Computed values

crystal; symmetry; system; functional; remark; result; lab value
Cs2SiF6; Fm-3m; -2% uniaxial strain along [111]; PBEsol; -; static permittivity 5.6; -
Ti4S5Se3; P3m1, no. 156; P3m1-ordered, unlike-pair fraction 30%; PBE+D3(BJ); -; energy of formation -1.18 eV/atom; -
CoNiSi4; C2/m, no. 12; biaxially strained by +3% in the (001) plane; PBEsol; -; calculated band gap 0.00 eV; -
hexagonal zinc monoselenide; -; -; MACE-MPA-0+D3(BJ) (machine-learned potential); -; volume 22.9 Å³/atom; volume = 22.39 Å³/atom (diffraction)
LuTiO2S; P4/mmm, no. 123; -; MACE-MPA-0 (machine-learned potential); -; energy of formation -2.38 eV/atom; -
TlAlNP; R3m, no. 160; -; PBEsol; -; volume 17.1 Å³/atom; -
zinc blende ZnS; -; [001]–[110] shear strain: +0.75%; PBEsol; without LO-TO splitting; top optical phonon 281 cm-1; unstrained ZnS (F-43m): highest zone-centre phonon = 277 cm⁻¹ (Raman scattering at room temperature)
Zn4Ta2O9; P-3c1; -1.5% biaxial strain in the (0001) plane, other dimensions held; LDA; -; mean electron mass 0.57 m_e; -